DFT results

orthorhombic In₃Ir in Pnma, (110) face, 11.1 Å film by HSE06 → theoretical band gap 0.00 eV [experimental value: bulk In3Ir (P42/mnm): band gap 0 eV (metallic, no gap)]
monoclinic Mo₃W₂Nb₂ in C2/m, (100) face, 14.9 Å film by HSE06 → work function 3.88 eV
cadmium selenide, slab model of the (101̄0) surface, about 11 Å thick, with S for the outermost Se by LDA → ionization potential 6.00 eV
tetragonal PdCo₃Fe₄ in I4/mmm by r²SCAN (remark: doubtful: it relaxed to a cell whose proportions differ from the given one's by over 8%; without LO-TO splitting) → highest zone-center phonon 283 cm-1
trigonal RuAgKF₆ in P312, neutral native Ag interstitial (Agᵢ), 27-atom cell, from the pure elements by HSE06 (remark: doubtful: it includes the strain energy of another functional's geometry) → formation energy 1.24 eV
monoclinic Tl₂CSe₂S in Cc by LAK (remark: doubtful: it includes the strain energy of another functional's geometry) → energy of mixing from Tl2CS3 and Tl2CSe3 in the C2/c structure -3.621 meV/atom
tetragonal CaBaSb in P4/nmm, (100) face, 9.9 Å film by vdW-DF3-opt1 → surface energy 0.56 J/m2
orthorhombic MnCaBaTe₃ in Cmcm, Bi atom occupying a Te lattice site (Bi_Te) (6-fold site), 1 in 18 by TM (remark: not the ground state; doubtful) → theoretical widest gap near the Fermi level 0.815 eV, theoretical gap between filled and empty levels 0.000 eV
tetragonal SnAlMg₄ in P4/mmm, (101) face, 11.6 Å film by MS-B86bl → work function 3.53 eV
triclinic Ni₅CoFeHf₂ in P1̄ by r²SCAN → volume 12.7 Å³/atom
monoclinic Hf₂Se₃Te in P2/m by r²SCAN+D3(BJ) → lattice constant a 6.579 Å, lattice constant b 3.796 Å, lattice constant c 12.88 Å
cubic RhMnTiGe in F4̄3m, (110) face, 8.4 Å film by HSE06 (remark: doubtful) → theoretical band gap 0.00 eV
trigonal CrRbS₂O₈ in P3̄, Te atom occupying a S lattice site (Te_S), 1 in 6 by mBEEF → net spin moment of the cell 9 μB, largest spin moment on one atom 2.892 μB
tetragonal Al₅Ni₂CoRu₂ in P4/mmm, Mo atom occupying a Ru lattice site (Mo_Ru), 1 in 8 by PET-OMat-S (machine-learned potential) → substitution energy 1.66 eV
tetragonal Mo₁₀B₄AsP in I422 by PBEsol+DMFT → largest lasting moment of a d shell in the paramagnet 0.079 μB, largest instantaneous moment of a d shell 1.744 μB, mass enhancement of the quasiparticles 1.115
cubic SnAuZr₆ in Pm3̄, Sb atom occupying a Sn lattice site (Sb_Sn), 1 in 4 by HSE06 → density of states within about 0.4 eV of the Fermi level 0.605 states/eV per atom
monoclinic Bi₂RhTi₄ in C2/c by r²SCAN (remark: doubtful: the average over energy may be far from the value at the Fermi level itself, and can even change the other way) → density of states within about 0.4 eV of the Fermi level 0.917 states/eV per atom
tetragonal Sn₃ZnIr₄Sr₂ in P4̄m2, neutral Ir vacancy defect (Vac_Ir) (site 2 of 3), 30-atom cell, from the pure elements by r²SCAN+D3(BJ)-ATM → formation energy 0.81 eV
monoclinic Pb₂AgClBr₄ in C2/m, (100) face, 11.9 Å film by HSE12 → electron affinity 3.98 eV
monoclinic SnSi₃ in C2/m by r²SCAN → density of states within about 0.4 eV of the Fermi level 0.147 states/eV per atom
orthorhombic Zn₂CdSTe₂ in Imm2, (100) face, 12.6 Å film by PBEsol → theoretical band gap 1.35 eV
monoclinic Al₂In₂CaSrTe₄Se₄ in P2 by LDA (remark: doubtful: it includes the strain energy of another functional's geometry) → formation energy -0.93 eV/atom
rhombohedral rubidium hexafluorobismuthate in R3̄, (112̄0) face, 15.7 Å film by r²SCAN → surface energy 0.12 J/m2
triclinic Co₄Mn in P1̄ by PBEsol → density of states within about 0.4 eV of the Fermi level 1.427 states/eV per atom, spin polarisation near the Fermi level -32.68 %, largest spin moment on one atom 2.499 μB